Simulation summary

According to PBEsol+D3(BJ), CdHg2ZnTe4 (P-4m2) has a computed Eg^dir of 0.199 eV.
At the r²SCAN level, InAl2P2As (Cm) shows a lowest optical-branch frequency at the BZ center (negative for an imaginary mode) of 85.00 cm⁻¹, a mean κ_lat (T = 300 K) of 26.13 W/mK and an isotropic average of the lattice thermal conductivity tensor at 300 K in the absence of isotopic disorder of 26.18 W/mK.
At the Stillinger-Weber (force field) level, CdHgZn2TeSe3 (Cm) shows an isotropic aggregate VS of 2.078 km s⁻¹ and a ΘD (elastic) of 231.4 K.
At the r2SCAN+D4 level, BaCdOSe (P6_3mc, hexagonal) (+1.5% biaxial strain parallel to (0001)) shows a static k value of 11.3.
According to PBEsol+D3(BJ), cuprous aluminate (Pna2_1, orthorhombic) has an atomic volume of 10.6 Å³ per atom. Experiment gives CuAlO2 (R-3m) a volume of 10.04 Å³/atom (diffraction).
At the GGA-PBEsol level, Fr3LaF6 (I4/m, tetragonal) (remark: without LO-TO splitting) shows a highest optical phonon frequency at Γ of 432 cm⁻¹.
At the r²SCAN level, Ba2GeSiN4 (I-4) shows a theoretical density of 5.933 g cm⁻³, an avg. NN distance rNN of 2.030 Å, a cell length a of 5.679 Å, a lattice constant c of 7.488 Å and a ⟨dNN⟩ (Ba site, 4-fold coordination) of 2.787 Å.
At the GGA-PBEsol level, tungsten(VI) oxide (Pbcm, orthorhombic) (uniaxial [100] strain of -1.5%) (remark: without LO-TO splitting) shows a highest optical phonon frequency at Γ of 1038 cm⁻¹.